Calculated properties

1. Ta3Al2C [P4132], Ga substituting for Al, 1 in 8: LDA substitutional energy 0.0 eV
2. monoclinic GaAlCuAgSe$_{2}$Te$_{2}$ [C2, #5]: HSE06 V/N 26 Å3/atom
3. rhombohedral intermetallic SrMg$_{2}$Rh [R3m, #160]: PBEsol+DMFT maximum long-time d-shell magnetic moment in the paramagnetic phase 0.019 μB, largest instantaneous d-electron local moment 0.848 μB, m*/m$_{band}$ 1.021
4. cubic calcium tin oxide (Ca$_{6}$Sn$_{2}$O) [Fm-3m, #225], Pb dopant on a Sn site, sublattice concentration 1/8: r²SCAN substitutional energy 0.2 eV
5. Ag4Al5 [I4/mmm]: PET-OMat-S (machine-learned potential) lowest ω$_{opt}$(Γ) (< 0 if imaginary) 45.89 cm⁻¹
6. orthorhombic intermetallic Ti$_{5}$Ni$_{6}$Al [Immm, #71]: PBEsol V/N 13 Å3/atom
7. monoclinic titanium iron nitride (Ti$_{5}$FeN$_{6}$) [C2/m, #12]: HSE06 (remark: not the ground state) D(E) averaged from about 0.4 eV below to about 0.4 eV above E$_{F}$ 0.269 states/eV per atom, spin polarisation in the vicinity of the Fermi level -8.02 %, highest spin magnetic moment among all atomic sites 3.565 μB
8. Cs3Bi2Cl9 [P321], (10-11) surface, 10.8 Å film: r²SCAN theoretical energy gap 3.4 eV [expt.: Cs3Bi2Cl9 (Pnma): optical gap 3.28 eV (the energy of the exciton peak, at room temperature, by spectroscopic ellipsometry, on a single crystal)]